We ran r2SCAN on PtPdNi2Ge4 (Pm) and found that its calculated Eg is 0.00 eV.

We ran HSE06 on ScBN2 (R3m) (on the lattice of InBN2) and found that its calculated minimum direct energy gap is 3.898 eV.

We ran PBE on TiNbO4 (Cmmm, No. 65) and found that its heat of formation is -2.77 eV atom⁻¹.

When In (Im-3m, No. 229) is calculated with PBE, the V/N is 27.8 Å^3/atom. When In (I4/mmm) is measured, the volume is 26.14 Å³/atom (diffraction).

When Sn8AuPd (C222, No. 21) (+2% biaxial strain in the (001) plane) is calculated with r2SCAN (remark: doubtful), the E_strained − E_unstrained is 5.530 meV per atom.

We ran PBE on In3GaAs4 (P-43m) (-0.8% uniaxial strain along [111]) and found that its lattice parameter a is 6.073 Å, its density ρ is 5.294 g/cm^3, its average nearest-neighbour interatomic distance is 2.575 Å, its min. In–1NN distance is 2.662 Å, its longest center-to-vertex distance in the In coordination polyhedron is 2.668 Å and its ⟨ε⊥⟩ is 0.248 %.

When Hf3Si3P8 (Imm2, No. 44) is calculated with LDA, the heat of formation is -0.34 eV atom⁻¹.

When Ge5STe4 (Cm, No. 8) (+2.4% biaxial strain in the (001) plane) is calculated with PBEsol, the V/N is 25.4 Å^3/atom.